Relaxed structures from a DFT study of Ag on Ta's site in LiTaO3 (R3c)

They can include metastable forms and reference structures, such as a clean host or a free molecule. Learned potentials proposed many of the starting structures, and made any amorphous part.

A periodic cell (AgLi16O48Ta15, charge +2), relaxed in r2SCAN with forces of up to 0.49 eV/Å left:
80
Lattice="5.1374 -8.8982 0 -5.1374 -8.8982 0 -5.1374 -2.9661 -9.201" pbc="T T T"
Li -2.689 -16.334 -9.13
Li -5.101 -11.92 -9.134
Li -2.562 -7.382 -9.128
Ta -5.262 -6.156 -8.653
Ta -5.158 -14.827 -8.459
Ta -7.665 -10.381 -8.464
Ta -2.585 -10.319 -8.498
O -4.264 -19.284 -7.587
O -1.714 -15.084 -7.588
O -1.499 -11.68 -7.606
O -4.152 -16.13 -7.482
O -6.798 -15.01 -7.493
O -4.499 -13.274 -7.529
O -6.717 -11.697 -7.467
O -4.208 -10.578 -7.51
O -7.041 -8.855 -7.505
O -1.929 -8.815 -7.539
O -4.153 -7.233 -7.51
Li -2.528 -13.338 -6.967
O -4.686 -4.698 -6.994
Li -5.129 -8.904 -6.801
Li -0.046 -8.818 -6.839
Li -2.447 -4.444 -6.689
Ag 0.097 -11.705 -6.329
Ta -2.553 -16.306 -6.174
Ta -5.084 -11.857 -6.175
Ta -2.58 -7.41 -6.161
O -0.447 -13.605 -5.881
O -3.381 -12.103 -5.251
O -3.561 -17.608 -5.192
O -3.123 -14.718 -5.212
O -6.11 -13.158 -5.199
O -5.73 -10.338 -5.203
O -0.704 -10.265 -5.223
O -3.57 -8.732 -5.21
O -6.049 -7.628 -5.213
O -0.923 -7.635 -5.215
O -3.147 -5.883 -5.166
O -3.37 -3.072 -5.233
Li -0.062 -5.966 -4.674
Li -2.57 -10.395 -4.57
Li -7.661 -10.324 -4.567
Li -5.024 -6.058 -4.455
Ta -5.135 -8.902 -3.867
Ta 0.007 -8.938 -3.902
Ta -2.587 -4.397 -3.868
Ta -2.739 -13.335 -3.783
O -1.529 -14.589 -3.01
O -1.628 -18.01 -2.892
O 0.914 -13.51 -2.922
O -1.933 -11.823 -2.933
O -4.117 -10.213 -2.904
O 1.014 -10.202 -2.886
O -1.635 -9.104 -2.895
O -4.504 -7.339 -2.929
O 0.671 -7.337 -2.943
O -1.574 -5.757 -2.907
O -1.901 -2.898 -2.888
O -4.294 -13.477 -2.829
Li -2.496 -16.306 -2.306
Li -5.175 -11.761 -2.329
Li -2.623 -7.41 -2.321
Li -0.024 -11.837 -2.24
Ta -0.003 -14.786 -1.585
Ta -2.568 -10.358 -1.559
Ta 2.554 -10.388 -1.556
Ta -0.042 -6.073 -1.625
O -1.083 -16.093 -0.712
O -0.653 -13.277 -0.61
O 1.555 -11.701 -0.604
O -0.93 -10.587 -0.612
O -3.247 -8.874 -0.558
O 1.945 -8.855 -0.575
O -1.018 -7.335 -0.618
O -3.512 -6.157 -0.607
O 1.591 -6.11 -0.607
O -0.751 -4.497 -0.618
O -0.908 -1.691 -0.565
O -3.612 -11.665 -0.546
Li -0.093 -17.683 -0.133

A periodic cell (AgLi16O48Ta15, charge +2), relaxed in r2SCAN with forces of up to 0.30 eV/Å left:
80
Lattice="5.1374 -8.8982 0 -5.1374 -8.8982 0 -5.1374 -2.9661 -9.201" pbc="T T T"
Li -2.663 -16.363 -9.122
Li -7.681 -16.166 -9.13
Li -5.118 -11.87 -9.103
Ta -2.616 -10.225 -8.657
Ta -5.276 -6.113 -8.638
Ta -5.104 -14.836 -8.451
Ta -7.705 -10.389 -8.416
O -0.228 -12.762 -7.983
O -1.423 -12.109 -7.588
O -4.114 -16.16 -7.48
O -6.759 -15.054 -7.494
O -1.659 -15.036 -7.496
O -4.462 -13.33 -7.464
O -6.645 -11.69 -7.503
O -4.09 -10.658 -7.503
O -1.91 -8.886 -7.493
O -7.016 -8.838 -7.488
O -4.148 -7.18 -7.512
O -4.169 -19.382 -7.37
Li -0.015 -8.872 -6.852
Li -5.103 -8.908 -6.833
Li -2.602 -13.488 -6.716
Li -7.466 -13.332 -6.728
Ta -2.546 -16.343 -6.155
Ta -5.072 -11.86 -6.161
Ta -2.564 -7.416 -6.178
Ag 0.029 -11.792 -6.134
O -3.334 -3.19 -5.303
O -3.563 -17.627 -5.161
O -3.152 -14.774 -5.181
O -6.119 -13.18 -5.21
O -3.45 -12.073 -5.17
O -5.729 -10.33 -5.216
O -3.574 -8.732 -5.219
O -6.048 -7.612 -5.172
O -0.927 -7.614 -5.182
O -3.218 -5.881 -5.234
O -0.94 -13.197 -5.107
O -0.773 -10.269 -5.127
Li -5.104 -14.815 -4.721
Li -7.666 -10.389 -4.646
Li -5.115 -5.935 -4.581
Li -2.623 -10.379 -4.523
Ta -5.116 -8.891 -3.875
Ta -0.025 -8.939 -3.893
Ta -2.608 -4.453 -3.899
Ta -2.528 -13.327 -3.838
O -1.948 -2.93 -2.968
O -1.628 -18.026 -2.914
O -1.556 -14.675 -2.872
O 0.932 -13.563 -2.887
O -4.206 -13.535 -2.865
O 0.981 -10.254 -2.913
O -4.106 -10.183 -2.863
O -4.492 -7.381 -2.86
O 0.696 -7.388 -2.879
O -1.571 -5.804 -2.919
O -1.943 -11.813 -2.809
O -1.63 -9.071 -2.846
Li -2.511 -16.334 -2.603
Li -5.165 -11.809 -2.472
Li -0.019 -11.885 -2.25
Li -2.606 -7.437 -2.209
Ta -0.048 -6.025 -1.714
Ta 0.014 -14.815 -1.551
Ta 2.511 -10.414 -1.625
Ta -2.521 -10.356 -1.523
O -0.917 -1.83 -0.8
O -0.963 -16.185 -0.575
O -0.647 -13.301 -0.59
O 1.565 -11.738 -0.611
O -0.889 -10.57 -0.563
Li -5.104 -8.948 -0.623
O 1.994 -8.887 -0.567
O -3.18 -8.802 -0.583
O -0.975 -7.236 -0.58
O -3.498 -6.145 -0.554
O 1.635 -6.06 -0.575
O -0.718 -4.476 -0.601
O -3.581 -11.554 -0.419

A periodic cell (AgLi16O48Ta15, charge +3, atomic moments summing to 0.8 μB), relaxed in r2SCAN with forces of up to 0.15 eV/Å left:
80
Lattice="5.1374 -8.8982 0 -5.1374 -8.8982 0 -5.1374 -2.9661 -9.201" pbc="T T T"
Li -2.597 -16.308 -9.157
Li -5.106 -11.918 -9.159
Li -7.69 -16.253 -9.145
Ta -5.139 -14.837 -8.506
Ta -7.679 -10.384 -8.481
Ta -2.605 -10.364 -8.519
Ta -5.142 -5.928 -8.514
O -1.639 -11.89 -7.763
O -4.347 -19.341 -7.674
O -4.377 -4.309 -7.638
O -4.076 -16.075 -7.496
O -6.77 -15.093 -7.522
O -1.587 -14.979 -7.488
O -4.578 -13.273 -7.524
O -4.235 -10.601 -7.523
O -7.046 -8.83 -7.516
O -4.113 -7.23 -7.521
O -6.806 -11.685 -7.404
O -1.9 -8.943 -7.446
Li -7.638 -13.43 -6.992
Li -2.705 -13.399 -6.997
Li -5.099 -17.669 -6.906
Li -5.128 -8.897 -6.837
Ag -0.091 -11.793 -6.516
Ta -2.506 -16.318 -6.19
Ta -5.136 -11.846 -6.176
Ta -2.585 -7.435 -6.193
O -0.829 -10.321 -5.321
O -3.572 -17.603 -5.227
O -3.048 -14.697 -5.231
O -6.201 -13.148 -5.193
O -3.449 -12.107 -5.243
O -5.759 -10.329 -5.201
O -3.571 -8.729 -5.204
O -6.03 -7.637 -5.206
O -0.895 -7.649 -5.245
O -3.174 -5.866 -5.215
O -0.418 -13.126 -5.016
Li -5.08 -14.827 -4.725
O 0.712 -12.337 -4.725
Li -2.66 -10.386 -4.547
Li -5.045 -6.113 -4.478
Li -2.464 -19.097 -4.444
Ta -5.117 -8.907 -3.855
Ta -2.667 -13.324 -3.805
Ta 0.047 -8.785 -3.849
Ta -2.502 -4.595 -3.803
O -1.888 -11.782 -2.971
O 0.995 -10.185 -2.962
O -2.024 -2.904 -3.037
O -1.648 -18.014 -2.932
O -1.524 -14.602 -2.946
O -4.248 -13.504 -2.867
O -4.111 -10.229 -2.906
O -1.609 -9.091 -2.948
O -4.496 -7.369 -2.9
O 0.706 -7.298 -2.906
O -1.54 -5.855 -2.851
O 1.021 -13.627 -2.785
Li -2.482 -16.307 -2.306
Li 0.03 -11.859 -2.33
Li -2.609 -7.486 -2.258
Li -0.058 -2.894 -2.28
Ta -2.529 -10.372 -1.592
Ta 2.543 -10.391 -1.601
Ta -0.014 -14.832 -1.541
Ta 0.012 -5.943 -1.498
O -1.066 -16.168 -0.677
O -3.142 -8.815 -0.657
O -0.922 -1.744 -0.7
O -0.664 -13.308 -0.589
O -3.543 -11.668 -0.591
O 1.566 -11.708 -0.63
O -0.901 -10.586 -0.624
O 1.897 -8.857 -0.636
O 1.668 -6.086 -0.583
O -0.654 -4.397 -0.594
O -0.956 -7.265 -0.545
O -3.511 -6.143 -0.548
Li -5.148 -8.896 -0.137

A periodic cell (AgLi38O114Ta37, charge -4), relaxed in r2SCAN:
190
Lattice="7.706 10.3812 4.6005 12.8434 -1.483 -4.6005 -5.1374 11.8642 -4.6005" pbc="T T T"
Li 7.706 10.382 -8.816
O 8.476 8.86 -7.669
O 6.009 10.474 -7.671
O 8.639 11.806 -7.669
Li 5.302 8.935 -6.801
Li 10.164 9.015 -6.797
Li 7.662 13.193 -6.802
Ta 10.269 5.945 -6.181
Ta 2.588 10.378 -6.181
Ta 10.268 14.815 -6.181
Ag 7.708 10.381 -5.982
O 12.209 3.004 -5.221
O 9.267 4.611 -5.218
O 6.759 5.712 -5.219
O 11.921 5.705 -5.223
O 4.353 7.382 -5.162
O 9.65 7.446 -5.191
O 6.536 8.717 -5.154
O 11.982 8.973 -5.163
O 1.553 9.071 -5.222
O -0.931 10.172 -5.22
O 4.196 10.166 -5.19
O 9.734 10.196 -5.153
O 1.934 11.916 -5.22
O 12.225 11.892 -5.22
O 6.852 12.226 -5.152
O 4.141 13.536 -5.219
O 9.278 13.528 -5.191
O 11.925 14.614 -5.219
O 6.791 14.785 -5.163
O 9.652 16.366 -5.223
O 11.847 17.966 -5.22
Li 7.742 7.39 -4.596
Li 5.101 11.848 -4.592
Li 10.282 11.903 -4.596
Li 10.283 2.967 -4.543
Li 2.523 7.432 -4.518
Li 12.854 7.362 -4.518
Li 0.002 11.856 -4.543
Li 7.748 16.345 -4.518
Li 12.841 16.315 -4.542
Ta 10.28 -0.018 -3.863
Ta 7.705 4.445 -3.878
Ta 12.873 4.439 -3.884
Ta -0.02 8.877 -3.884
Ta 5.204 8.869 -3.901
Ta 10.268 8.966 -3.9
Ta 2.569 13.349 -3.877
Ta 7.652 13.304 -3.901
Ta 12.848 13.345 -3.877
Ta -2.584 13.351 -3.862
Ta 10.27 17.823 -3.884
Ta 15.427 17.807 -3.863
O 8.593 -0.186 -2.925
O 5.813 1.536 -2.921
O 10.912 1.554 -2.911
O 3.585 3.118 -2.928
O 8.704 3.143 -2.914
O 13.849 3.11 -2.913
O 6.053 4.251 -2.925
O 11.199 4.252 -2.935
O 3.203 5.942 -2.885
O 8.34 5.99 -2.927
O 13.52 5.961 -2.914
O 11.341 7.535 -2.907
O 0.975 7.557 -2.914
O -1.659 8.697 -2.914
O 3.427 8.657 -2.908
O 8.615 8.691 -2.914
O 13.804 8.698 -2.885
O 0.655 10.422 -2.936
O 5.792 10.439 -2.913
O 16.059 10.441 -2.93
O -1.538 12.019 -2.91
O 3.592 12.028 -2.927
O 8.717 12.01 -2.914
O 13.843 12.011 -2.925
O 0.943 13.136 -2.914
O 11.194 13.122 -2.927
O 16.315 13.162 -2.92
O -1.885 14.897 -2.925
O 3.227 14.878 -2.926
O 8.357 14.949 -2.908
O 13.477 14.861 -2.915
O 0.995 16.444 -2.92
O 16.416 16.429 -2.924
O 6.117 16.5 -2.885
O 11.27 16.467 -2.935
O 3.48 17.582 -2.929
O 8.629 17.623 -2.914
O 13.75 17.568 -2.911
O 10.933 19.334 -2.914
O 6.067 7.543 -2.776
O 10.986 10.378 -2.776
O 6.071 13.22 -2.776
Li 7.73 1.495 -2.253
Li 0.002 5.917 -2.251
Li 10.278 5.944 -2.28
Li 15.425 5.937 -2.25
Li 2.582 10.371 -2.28
Li 7.708 10.379 -2.3
Li 0.003 14.801 -2.253
Li 10.264 14.823 -2.279
Li 15.389 14.84 -2.254
Li 7.697 19.284 -2.25
Li 5.117 5.904 -2.224
Li 12.878 10.373 -2.223
Li 5.127 14.86 -2.223
Ta 0.025 2.953 -1.566
Ta 5.144 2.956 -1.575
Ta 10.327 2.974 -1.564
Ta 2.59 7.443 -1.599
Ta 7.693 7.42 -1.585
Ta 12.81 7.415 -1.599
Ta 17.981 7.438 -1.565
Ta -0.015 11.814 -1.564
Ta 10.278 11.846 -1.585
Ta 5.154 11.872 -1.585
Ta 15.42 11.87 -1.575
Ta 2.561 16.312 -1.575
Ta 7.724 16.28 -1.599
Ta 12.812 16.351 -1.563
Ta 5.118 20.747 -1.565
O 1.708 2.786 -0.687
O 17.285 8.981 -0.687
O 17.055 11.696 -0.65
O 1.895 17.816 -0.65
O 4.132 19.373 -0.687
O 1.953 0.045 -0.631
O 4.175 1.628 -0.649
O 6.8 2.77 -0.618
O 4.505 4.501 -0.626
O 9.618 4.522 -0.638
O 1.557 6.086 -0.624
O 6.73 6.081 -0.581
O 11.856 6.085 -0.595
O 4.209 7.195 -0.598
O 9.357 7.218 -0.618
O 14.503 7.2 -0.624
O 1.915 8.937 -0.596
O 7.065 8.948 -0.6
O 12.217 8.943 -0.598
O 4.146 10.533 -0.617
O 9.271 10.539 -0.599
O 14.402 10.546 -0.625
O 19.537 10.564 -0.631
O 1.68 11.655 -0.638
O 6.79 11.655 -0.599
O 11.92 11.683 -0.582
O 4.474 13.377 -0.582
O 9.622 13.39 -0.619
O 14.754 13.398 -0.619
O 1.572 14.972 -0.618
O 6.7 15.003 -0.597
O 11.827 14.963 -0.638
O 4.218 16.094 -0.626
O 9.354 16.12 -0.595
O 7.066 17.855 -0.624
O 1.634 20.532 -0.631
Li 7.723 4.445 0.042
Li 2.589 4.457 0.027
Li 5.135 8.892 0.045
Li 10.282 8.894 0.045
Li 15.396 8.907 0.027
Li 2.562 13.334 0.041
Li 7.707 13.351 0.045
Li 12.841 13.359 0.041
Li 5.139 17.773 0.027
Ta 5.148 5.93 0.734
Ta 10.269 5.934 0.714
Ta 2.578 10.384 0.714
Ta 7.708 10.379 0.728
Ta 12.84 10.387 0.734
Ta 5.134 14.821 0.734
Ta 10.277 14.82 0.713
O 3.496 5.731 1.686
O 5.786 7.464 1.678
O 10.922 7.476 1.66
O 3.585 9.049 1.661
O 8.704 9.05 1.684
O 13.84 9.057 1.686
O 6.058 10.182 1.684
O 11.194 10.174 1.679
O 8.362 11.908 1.683
O 6.143 13.503 1.679
O 8.616 14.616 1.66
O 5.788 16.353 1.685
Li 7.702 7.401 2.358
Li 5.132 11.873 2.358
Li 10.29 11.864 2.358

A periodic cell (AgLi38O114Ta37, charge -2, atomic moments summing to 1.9 μB), relaxed in r2SCAN:
190
Lattice="7.706 10.3812 4.6005 12.8434 -1.483 -4.6005 -5.1374 11.8642 -4.6005" pbc="T T T"
Li 7.717 10.377 -9.017
O 8.441 8.898 -7.604
O 6.053 10.487 -7.598
O 8.624 11.758 -7.603
Li 5.214 8.903 -6.811
Li 10.233 8.957 -6.819
Li 7.674 13.275 -6.814
Ta 10.272 5.938 -6.179
Ta 2.579 10.381 -6.179
Ag 7.707 10.38 -6.218
Ta 10.272 14.822 -6.179
O 12.205 3.01 -5.226
O 9.27 4.605 -5.223
O 6.775 5.721 -5.224
O 11.921 5.716 -5.227
O 4.446 7.433 -5.205
O 9.636 7.446 -5.199
O 6.634 8.911 -5.177
O 11.892 9.031 -5.204
O 1.561 9.065 -5.225
O -0.926 10.173 -5.225
O 4.201 10.179 -5.199
O 9.515 10.186 -5.176
O 1.925 11.917 -5.225
O 12.209 11.904 -5.224
O 6.973 12.046 -5.178
O 4.138 13.518 -5.223
O 9.286 13.519 -5.198
O 11.929 14.621 -5.225
O 6.784 14.68 -5.204
O 9.641 16.363 -5.227
O 11.844 17.961 -5.224
Li 10.279 2.964 -4.561
Li 7.714 7.417 -4.596
Li 0 11.86 -4.562
Li 5.141 11.856 -4.592
Li 10.269 11.864 -4.585
Li 12.843 16.314 -4.562
Li 2.56 7.427 -4.548
Li 12.838 7.399 -4.548
Li 7.723 16.315 -4.548
Ta 10.274 -0.012 -3.868
Ta 12.862 4.447 -3.888
Ta 7.707 4.451 -3.881
Ta -0.009 8.883 -3.888
Ta 5.2 8.895 -3.899
Ta 10.245 8.952 -3.901
Ta 2.571 13.345 -3.881
Ta 7.675 13.295 -3.9
Ta 12.841 13.346 -3.881
Ta -2.575 13.353 -3.868
Ta 10.267 17.812 -3.888
Ta 15.421 17.798 -3.869
O 8.6 -0.193 -2.929
O 5.795 1.533 -2.924
O 10.91 1.535 -2.919
O 3.578 3.123 -2.927
O 8.706 3.132 -2.923
O 13.849 3.12 -2.918
O 6.058 4.247 -2.927
O 11.2 4.243 -2.932
O 3.21 5.962 -2.909
O 8.35 5.981 -2.92
O 13.5 5.973 -2.923
O 6.115 7.549 -2.861
O 0.991 7.568 -2.922
O 11.306 7.57 -2.92
O -1.653 8.693 -2.919
O 3.471 8.67 -2.921
O 8.625 8.691 -2.903
O 13.782 8.697 -2.909
O 0.644 10.425 -2.933
O 5.784 10.432 -2.904
O 10.954 10.42 -2.864
O 16.056 10.435 -2.928
O -1.557 12.03 -2.918
O 3.574 12.024 -2.919
O 8.712 12.022 -2.903
O 13.842 12.021 -2.926
O 0.929 13.14 -2.924
O 11.195 13.139 -2.92
O 16.325 13.15 -2.923
O 6.05 13.175 -2.863
O -1.898 14.895 -2.929
O 3.219 14.876 -2.928
O 8.342 14.905 -2.921
O 13.484 14.872 -2.925
O 16.417 16.442 -2.927
O 1 16.461 -2.922
O 6.128 16.485 -2.908
O 11.275 16.476 -2.932
O 3.485 17.586 -2.928
O 8.628 17.604 -2.923
O 13.766 17.579 -2.918
O 10.924 19.332 -2.919
Li 7.713 1.489 -2.263
Li 0.003 5.927 -2.26
Li 10.282 5.943 -2.281
Li 15.414 5.935 -2.26
Li 2.576 10.368 -2.281
Li 7.708 10.381 -2.28
Li 0.004 14.82 -2.262
Li 10.261 14.829 -2.28
Li 15.402 14.83 -2.263
Li 7.702 19.277 -2.26
Li 5.129 5.919 -2.249
Li 12.858 10.378 -2.249
Li 5.132 14.842 -2.249
Ta 0.01 2.958 -1.575
Ta 5.141 2.963 -1.58
Ta 10.294 2.976 -1.576
Ta 2.586 7.439 -1.6
Ta 7.698 7.41 -1.577
Ta 12.815 7.416 -1.6
Ta 17.984 7.425 -1.575
Ta 0.002 11.842 -1.575
Ta 5.139 11.873 -1.577
Ta 10.284 11.857 -1.577
Ta 15.414 11.866 -1.58
Ta 2.567 16.311 -1.58
Ta 7.72 16.286 -1.6
Ta 12.825 16.322 -1.576
Ta 5.128 20.757 -1.576
O 1.676 2.773 -0.654
O 17.313 8.962 -0.654
O 4.135 19.408 -0.653
O 1.937 0.049 -0.631
O 4.154 1.638 -0.639
O 6.792 2.765 -0.624
O 4.5 4.5 -0.626
O 9.623 4.507 -0.629
O 1.565 6.096 -0.626
O 6.714 6.081 -0.602
O 11.844 6.086 -0.616
O 4.216 7.203 -0.613
O 9.355 7.211 -0.62
O 14.49 7.204 -0.627
O 1.92 8.948 -0.617
O 7.062 8.944 -0.612
O 12.206 8.947 -0.613
O 4.139 10.539 -0.618
O 9.275 10.54 -0.611
O 14.404 10.544 -0.625
O 19.54 10.551 -0.629
O 1.662 11.66 -0.629
O 6.786 11.659 -0.612
O 11.928 11.671 -0.603
O 17.055 11.675 -0.64
O 4.481 13.392 -0.604
O 9.628 13.394 -0.62
O 14.761 13.398 -0.624
O 1.569 14.982 -0.623
O 6.701 14.994 -0.612
O 11.838 14.976 -0.628
O 4.218 16.1 -0.626
O 9.36 16.111 -0.617
O 1.913 17.83 -0.64
O 7.068 17.845 -0.627
O 1.645 20.543 -0.631
Li 7.712 4.444 0.04
Li 2.58 4.457 0.028
Li 5.136 8.895 0.037
Li 10.279 8.896 0.036
Li 15.401 8.901 0.028
Li 2.564 13.344 0.04
Li 7.706 13.349 0.037
Li 12.846 13.351 0.04
Li 5.141 17.782 0.028
Ta 5.139 5.932 0.726
Ta 10.272 5.935 0.716
Ta 2.573 10.381 0.716
Ta 7.706 10.38 0.722
Ta 12.842 10.38 0.727
Ta 5.138 14.828 0.726
Ta 10.273 14.826 0.716
O 3.492 5.732 1.678
O 5.784 7.464 1.676
O 10.922 7.468 1.666
O 3.576 9.054 1.668
O 8.706 9.053 1.677
O 13.839 9.056 1.679
O 6.057 10.18 1.677
O 11.194 10.175 1.676
O 8.357 11.911 1.676
O 6.141 13.505 1.677
O 8.622 14.622 1.667
O 5.788 16.356 1.677
Li 7.703 7.407 2.342
Li 5.133 11.869 2.343
Li 10.282 11.863 2.342

A periodic cell (AgLi38O114Ta37), relaxed in r2SCAN with forces of up to 0.11 eV/Å left:
190
Lattice="7.706 10.3812 4.6005 12.8434 -1.483 -4.6005 -5.1374 11.8642 -4.6005" pbc="T T T"
Li 7.716 10.375 -9.105
O 8.401 8.95 -7.543
O 6.118 10.496 -7.539
O 8.597 11.697 -7.542
Li 5.172 8.895 -6.833
Li 10.259 8.923 -6.84
Li 7.685 13.32 -6.835
Ag 7.705 10.382 -6.267
Ta 10.275 5.931 -6.181
Ta 2.569 10.379 -6.181
Ta 10.273 14.83 -6.181
O 12.2 3.016 -5.222
O 9.271 4.608 -5.221
O 6.785 5.718 -5.224
O 11.921 5.724 -5.221
O 4.507 7.464 -5.222
O 9.628 7.456 -5.214
O 6.705 9.002 -5.233
O 1.566 9.059 -5.221
O 11.834 9.069 -5.221
O -0.92 10.175 -5.221
O 4.211 10.182 -5.212
O 9.397 10.209 -5.229
O 1.927 11.915 -5.223
O 7.01 11.944 -5.237
O 12.205 11.917 -5.224
O 4.129 13.51 -5.222
O 9.282 13.508 -5.211
O 6.779 14.613 -5.222
O 11.922 14.621 -5.223
O 9.633 16.362 -5.222
O 11.841 17.954 -5.221
Li 10.275 2.968 -4.567
Li 2.577 7.418 -4.566
Li 7.717 7.414 -4.597
Li 12.836 7.419 -4.566
Li 0.005 11.861 -4.567
Li 5.137 11.853 -4.598
Li 10.269 11.873 -4.596
Li 7.706 16.304 -4.566
Li 12.839 16.308 -4.568
Ta 10.272 0.014 -3.877
Ta 7.707 4.449 -3.88
Ta 12.845 4.445 -3.879
Ta -0.005 8.897 -3.879
Ta 5.161 8.919 -3.889
Ta 10.24 8.908 -3.891
Ta -2.556 13.34 -3.877
Ta 2.566 13.343 -3.879
Ta 7.713 13.316 -3.888
Ta 12.839 13.349 -3.879
Ta 10.275 17.8 -3.879
Ta 15.397 17.787 -3.876
O 8.624 -0.205 -2.923
O 5.779 1.532 -2.917
O 10.919 1.531 -2.922
O 3.569 3.126 -2.915
O 8.708 3.125 -2.921
O 13.839 3.123 -2.913
O 6.056 4.241 -2.92
O 11.194 4.24 -2.922
O 3.211 5.981 -2.923
O 8.35 5.98 -2.92
O 13.483 5.982 -2.922
O 1.004 7.579 -2.92
O 6.143 7.574 -2.925
O 11.271 7.587 -2.921
O -1.648 8.697 -2.915
O 3.502 8.691 -2.923
O 8.62 8.695 -2.908
O 13.765 8.691 -2.923
O 0.642 10.433 -2.922
O 5.788 10.433 -2.908
O 10.916 10.435 -2.929
O 16.058 10.429 -2.917
O -1.569 12.024 -2.918
O 3.571 12.025 -2.918
O 8.706 12.017 -2.907
O 13.846 12.024 -2.917
O 0.918 13.14 -2.924
O 6.055 13.137 -2.928
O 11.195 13.141 -2.92
O 16.334 13.139 -2.917
O -1.923 14.88 -2.923
O 3.211 14.88 -2.92
O 8.343 14.87 -2.924
O 13.488 14.882 -2.926
O 1.002 16.475 -2.914
O 6.139 16.474 -2.921
O 11.278 16.473 -2.92
O 16.412 16.47 -2.92
O 3.488 17.592 -2.917
O 8.628 17.586 -2.922
O 13.764 17.593 -2.92
O 10.923 19.325 -2.915
Li 7.703 1.482 -2.264
Li 0.002 5.932 -2.263
Li 5.135 5.933 -2.268
Li 10.275 5.935 -2.269
Li 15.408 5.932 -2.263
Li 2.571 10.377 -2.268
Li 7.704 10.378 -2.27
Li 12.839 10.378 -2.269
Li 0 14.829 -2.264
Li 5.139 14.827 -2.269
Li 10.269 14.827 -2.268
Li 15.41 14.826 -2.264
Li 7.704 19.275 -2.264
Ta -0.005 2.961 -1.576
Ta 5.138 2.968 -1.579
Ta 10.269 2.971 -1.575
Ta 2.574 7.419 -1.583
Ta 7.698 7.412 -1.578
Ta 12.835 7.416 -1.583
Ta 17.986 7.411 -1.575
Ta 0.007 11.864 -1.574
Ta 5.14 11.869 -1.578
Ta 10.279 11.857 -1.579
Ta 15.408 11.862 -1.578
Ta 2.571 16.309 -1.579
Ta 7.707 16.306 -1.583
Ta 12.839 16.305 -1.575
Ta 5.137 20.768 -1.575
O 1.929 0.053 -0.622
O 4.132 1.641 -0.613
O 1.64 2.752 -0.604
O 6.782 2.761 -0.619
O 4.493 4.498 -0.62
O 9.627 4.5 -0.618
O 1.57 6.096 -0.619
O 6.699 6.088 -0.619
O 11.838 6.09 -0.62
O 4.218 7.209 -0.619
O 9.35 7.206 -0.62
O 14.486 7.209 -0.619
O 7.061 8.947 -0.616
O 12.198 8.949 -0.62
O 17.346 8.943 -0.605
O 1.926 8.951 -0.621
O 4.136 10.545 -0.618
O 9.274 10.54 -0.615
O 14.41 10.54 -0.618
O 19.54 10.543 -0.622
O 1.652 11.66 -0.618
O 6.785 11.659 -0.615
O 11.927 11.655 -0.62
O 17.06 11.656 -0.613
O 4.494 13.402 -0.622
O 9.635 13.394 -0.621
O 14.768 13.393 -0.62
O 1.569 14.99 -0.618
O 6.704 14.988 -0.619
O 11.841 14.985 -0.617
O 4.217 16.108 -0.62
O 9.357 16.106 -0.621
O 1.926 17.847 -0.614
O 7.064 17.842 -0.621
O 4.134 19.449 -0.603
O 1.65 20.551 -0.622
Li 2.566 4.447 0.036
Li 7.703 4.449 0.039
Li 5.137 8.899 0.036
Li 10.274 8.895 0.036
Li 15.414 8.896 0.036
Li 2.572 13.348 0.039
Li 7.709 13.346 0.035
Li 12.844 13.342 0.038
Li 5.138 17.797 0.037
Ta 5.134 5.931 0.723
Ta 10.272 5.936 0.724
Ta 2.572 10.378 0.724
Ta 7.704 10.381 0.725
Ta 12.842 10.379 0.724
Ta 5.136 14.831 0.723
Ta 10.269 14.827 0.723
O 3.486 5.727 1.676
O 5.781 7.464 1.68
O 10.916 7.466 1.683
O 3.573 9.058 1.686
O 8.709 9.058 1.684
O 13.845 9.055 1.678
O 6.056 10.173 1.682
O 11.194 10.176 1.681
O 8.35 11.915 1.68
O 6.139 13.507 1.683
O 8.625 14.622 1.682
O 5.784 16.364 1.675
Li 7.706 7.415 2.339
Li 5.138 11.861 2.339
Li 10.272 11.864 2.337
